Calculated properties

| formula | space group | case | functional | remark | result | measured |
|---|---|---|---|---|---|---|
| MgZnSe2 | I-42d | - | LDA | - | hole effective mass (harmonic mean over directions) 0.336 m_e | - |
| orthorhombic B4Co5NiSc2 | Cmmm, no. 65 | - | r2SCAN | - | average volume per atom 10 Å3/atom | - |
| cubic IrLiSnTi | F-43m, no. 216 | - | PBEsol | without LO-TO splitting | highest phonon wavenumber at q = 0 (without LO–TO splitting) 407 1/cm | - |
| tetragonal Cl4Fr2Sn | I4/mmm, no. 139 | - | HISS | - | elastic stiffness c13 9.40 GPa; elastic stiffness c33 33.41 GPa; elastic stiffness c44 4.59 GPa; VRH Poisson's ratio 0.322; longitudinal sound speed in the polycrystalline material 2.531 km s⁻¹; polycrystalline transverse sound velocity 1.298 km s⁻¹ | - |
| cubic AuBa2Cu | Fm-3m, no. 225 | constrained to the Ca2AuCu lattice | AM05 | - | electronic density of states near the Fermi level (within about 0.2 eV) 0.761 states/eV per atom; average band velocity magnitude at E_F 5.235 10⁵ m/s | - |
| TiCu3 | I4/mmm | on the lattice of TiAl3 | HSE06 | - | net magnetic moment μ 0.3 μ_B/atom | - |
| monoclinic CCl2N2Sr2 | C2/m, no. 12 | - | HSE06 | - | calculated minimum direct energy gap 5.934 eV | - |
| cubic Fe2GaGe | Fm-3m, no. 225 | - | HSE06 | - | formation energy per atom 0.5 eV per atom | - |
| C3BrN | P21/m | on the lattice of C3ClN | HSE06+BSE | - | E_b^exc of the direct-exciton ground state 2.123 eV | - |
| cubic Ba2MgO6Se | Fm-3m, no. 225 | - | PBEsol+SOC | doubtful | hole effective mass (harmonic mean over directions) 1.337 m_e | - |
| rhombohedral Ba2Si6Sr | R-3, no. 148 | - | vdW-DF-C09 | - | calculated band-gap energy 0.0 eV | - |
| zinc-blende CdSe | F-43m | - | r2SCAN | - | average volume per atom 29 Å3/atom | CdSe (P63mc): volume = 28.05 Å³/atom (diffraction) |
| δ-AuSn | P63/mmc | +1% uniaxial strain along [0001], other dimensions held | HSE12 | - | calculated band-gap energy 0.0 eV | unstrained AuSn (B8_1, P63/mmc): band gap = 0 eV (a metal, no gap) |
| orthorhombic Al2GaInP4 | Amm2, no. 38 | - | PBEsol on HSE06 bands+SOC | - | 300 K electron mobility averaged over x, y and z 242.0 cm2/V·s; Tr(μ_h)/3 at room temperature 221.9 cm2/V·s | - |
| tetragonal BNbO4 | I-4, no. 82 | constrained to the BVO4 lattice | LDA+U | - | calculated minimum direct energy gap 4.076 eV | - |
| wurtzite GaN | P63mc | +2.25% shear strain between [11-20] and [1-100] | HSE06+BSE | - | BSE refractive index at 589 nm 2.461 | unstrained GaN (P63mc): refractive index = 2.29 (300 K, infrared) |